Simulation summary

## La2SiO4Te in Pbcm
HSE results
calculated Eg^dir: 3.12 eV

## AlN in Pbam
HSE results
calculated Eg^dir: 5.39 eV
expt.: AlN (F-43m): smallest direct gap 5.93 eV (film, spectroscopic ellipsometry)